First-principles data

Compound, Symmetry, Method, Mean atomic volume [A^3/atom], measured
rhombohedral rubidium neptunium zirconium sulfide Rb3Np3ZrS8, R-3m, r2SCAN+rVV10, 29.2, -
tetragonal manganese rhodium tin boride Mn2Rh5SnB2, P4/mbm, r²SCAN, 13.3, -
orthorhombic intermetallic SrZnBi2, Pnma, r2SCAN+rVV10, 29.4, -
tetragonal scandium magnesium zirconium oxide Sc2MgZrO, P4/mmm, r²SCAN, 17.9, -
cubic lanthanum magnesium carbide La6Mg23C, Fm-3m, r²SCAN, 25.6, "volume = 26.03 Å³/atom (298 K, diffraction)"
triclinic C24H40FeN2O4, P-1, r2SCAN+rVV10, 8.3, -
LaSc8, I4/mmm, r²SCAN, 26.4, -
tetragonal calcium scandium rhodium germanide Ca2ScRh5Ge2, P4/mbm, r²SCAN, 17.2, -
monoclinic uranium molybdenum oxide UMo5O16, P2, r2SCAN+U, 13.3, "volume = 13.36 Å³/atom (293 K, diffraction)"
trigonal silver lead manganese bromide AgPbMnBr6, P312, r2SCAN+U+rVV10, 29.6, -
monoclinic potassium thallium osmium bromide KTl2OsBr8, P2/m, r2SCAN+rVV10, 32.7, -
SrTeS2, C2/c, r2SCAN+rVV10, 28.1, -
Hf3FeRh2GaAl2, Imm2, r²SCAN, 16.4, -
tetragonal sodium plutonium fluoride NaPu2F6, I4/mmm, r2SCAN+U, 15.4, -
Rb3CuCd2F9, C2/m, r²SCAN, 15.9, -
monoclinic zinc aluminum oxide Zn3Al24O40, Cm, r²SCAN, 9.4, -